Calculated properties

With GGA-PBE, we obtain for ordered In$_{0.5}$Al$_{0.5}$Sb (No. 115) a calculated minimum vertical band gap of 0.332 eV.
With PBE+U, we obtain for LuGdRu$_{2}$C$_{4}$ (No. 51) a volume per atom of 14 Å³ per atom.
With GGA-PBEsol, we obtain for tin(II) sulfide (No. 62) (+2% uniaxial deformation along [001], cell otherwise fixed) a mean nearest-neighbour distance of 2.637 Å, a shortest bond length from Sn to its first coordination sphere of 2.637 Å and a longest Sn bond length in the first coordination shell of 2.671 Å.
With GGA-PBEsol, we obtain for CdMgSSe (P3m1) an electron band mass of 0.15 m_e.
Calculations on Au$_{4}$Pd$_{5}$Sn$_{3}$ (No. 156) with PW91 yield a D(E) averaged from about 0.4 eV below to about 0.4 eV above E$_{F}$ of 0.395 states/eV per atom.
Calculations on Al$_{5}$BP$_{6}$ (No. 8) with GGA-PBEsol yield an electron band mass of 0.33 m_e.
With GGA-PBE, we obtain for LiRhGa2 (Fm-3m) an a of 6.082 Å, a mass density of 7.362 g/cc and a mean nearest-neighbour distance of 2.633 Å. As measured, it has a = 6.007 Å (filled CaF2 type).
With PET-OMAD-S (machine-learned potential), we obtain for ordered GaTe$_{0.5}$S$_{0.5}$ (No. 166) (remark: without LO-TO splitting) a highest phonon wavenumber at q = 0 (without LO–TO splitting) of 157 cm-1.
Calculations on zinc-blende nickel mononitride with r²SCAN yield a D(E) averaged from about 0.2 eV below to about 0.2 eV above E$_{F}$ of 0.852 states/eV per atom and a ⟨v$_{F}$⟩ of 5.147 10⁵ m/s.
With PBE+D3(BJ), we obtain for SiSSe (No. 156) a lowest zone-center optical phonon frequency (negative if imaginary) of 178.0 cm-1, an average electronic part of the relative permittivity of 8.597 and a direction-averaged n(0) of 2.932.
With GGA-PBE, we obtain for B2 ZrRu a volume per atom of 17 Å³ per atom. When it is measured, the volume is 17.16 Å³/atom (diffraction).
With PET-OMat-S (machine-learned potential), we obtain for ZrMoN2 (P-3m1) (+3% biaxial strain in the (11-20) plane) an energy relative to the unstrained structure of 33.34 meV/atom and an average in-plane stress (σ$_{xx}$ + σ$_{yy}$)/2 (tensile > 0) of 15.57 GPa.
With GGA-PBE, we obtain for Ga$_{3}$NAs$_{2}$ (No. 119) (remark: without LO-TO splitting) a highest phonon wavenumber at q = 0 (without LO–TO splitting) of 422 cm-1.
Calculations on rock-salt PbTe (Fm-3m) with RPBE yield a volume per atom of 37 Å³ per atom. Experiment gives PbTe (Fm-3m) a volume of 29.18 Å³/atom (diffraction).
With PW91, we obtain for perovskite-type RbNbO3 (Amm2) a volume per atom of 14 Å³ per atom. In experiments on RbNbO3 (Amm2), the volume is 13.63 Å³/atom (300 K, diffraction).
With PET-OMat-S (machine-learned potential), we obtain for AlVS$_{4}$ (No. 82) a K$_{0}$ of 14 GPa.
Calculations on VTa2N3 (P-6m2) with SevenNet-0 (machine-learned potential) yield a formation enthalpy of -0.9 eV atom⁻¹.
With RPBE, we obtain for Mg$_{3}$B$_{5}$C (No. 38) a volume per atom of 9 Å³ per atom.
With Tersoff (force field), we obtain for SiC3 (Imm2) (+3% uniaxial strain along [100], other dimensions held) (remark: doubtful: it relaxed to a cell whose proportions differ from the given one's by over 8%) an energy relative to the unstrained structure of 72.88 meV/atom and a uniaxial normal stress (compression negative) of 58.30 GPa.
Calculations on SrAl$_{2}$SnO$_{6}$ (No. 155) with HSE06@PBE yield a calculated VBM–CBM gap of 2.1 eV.
With AM05, we obtain for ordered Si$_{2.5}$Ge$_{0.5}$N$_{4}$ (No. 9) (shear strain of +4.5% between the [001] and [010] directions) a calculated VBM–CBM gap of 4.1 eV.
With r²SCAN, we obtain for LiPd$_{2}$Sn (No. 225) a D(E) averaged from about 0.2 eV below to about 0.2 eV above E$_{F}$ of 0.370 states/eV per atom and a ⟨v$_{F}$⟩ of 9.303 10⁵ m/s.
With GLLB-SC, we obtain for ZnS (P63mc) an electron band mass of 0.21 m_e. Measurements on ZnS (hexagonal (C6v)) find an electron mass of 0.28 m_e (single crystal).
With PET-OMat-S (machine-learned potential), we obtain for A-type yttrium(III) oxide (No. 164) a lowest zone-center optical phonon frequency (negative if imaginary) of 132.0 cm-1.
With GGA-PBEsol, we obtain for tetragonal Ce1 Ga2 Pd2 (P4/nmm) (biaxially strained by +0.75% in the (110) plane) an a of 4.182 Å, a unit-cell edge length c of 10.53 Å, a mass density of 8.879 g/cc, a mean nearest-neighbour distance of 2.620 Å, a shortest bond length from Pd to its first coordination sphere of 2.461 Å and a longest Pd bond length in the first coordination shell of 2.531 Å. In experiments on unstrained Ce1 Ga2 Pd2 (P4/nmm), a = 4.425, c = 9.845 Å (polycrystal, 295 K, powder XRD).
With PET-MAD-S 1.6 (machine-learned potential), we obtain for PbSi3Ge4 (Cm) a volume per atom of 24 Å³ per atom.
With GW (G₀W₀@PBE), we obtain for BST50 (No. 38) a calculated VBM–CBM gap of 3.3 eV. Measurements on Ba0.5Sr0.5TiO3 (alloy, Pm-3m) find an optical gap of 3.05 eV (film, spin-coated at 5500 rpm on Si(100), annealed 850 C, reflectance Tauc plot).
With PBE+D3(BJ), we obtain for BiSb$_{3}$Se$_{4}$Te$_{2}$ (No. 160) a volume per atom of 28 Å³ per atom.
Calculations on Sc$_{2}$InGaO$_{6}$ (No. 148) (R$\bar{3}$ chemical order, 100% hetero-pairs) with GGA-PBEsol yield a formation enthalpy of -2.7 eV atom⁻¹.
With optB88-vdW, we obtain for ordered W$_{0.8}$Mo$_{0.2}$N (No. 187) (+1% uniaxial deformation along [0001], cell otherwise fixed) a D(E) averaged from about 0.2 eV below to about 0.2 eV above E$_{F}$ of 0.548 states/eV per atom.
Calculations on cubic zirconium oxide with HSE yield a calculated VBM–CBM gap of 5.1 eV. In experiments on it, the band gap is 5.8 eV (cubic fluorite, indirect).
Calculations on ZrMoC2 (R-3m) (-3.6% uniaxial strain along [0001], other dimensions held) with LAK yield a D(E) averaged from about 0.2 eV below to about 0.2 eV above E$_{F}$ of 0.310 states/eV per atom and a ⟨v$_{F}$⟩ of 5.296 10⁵ m/s.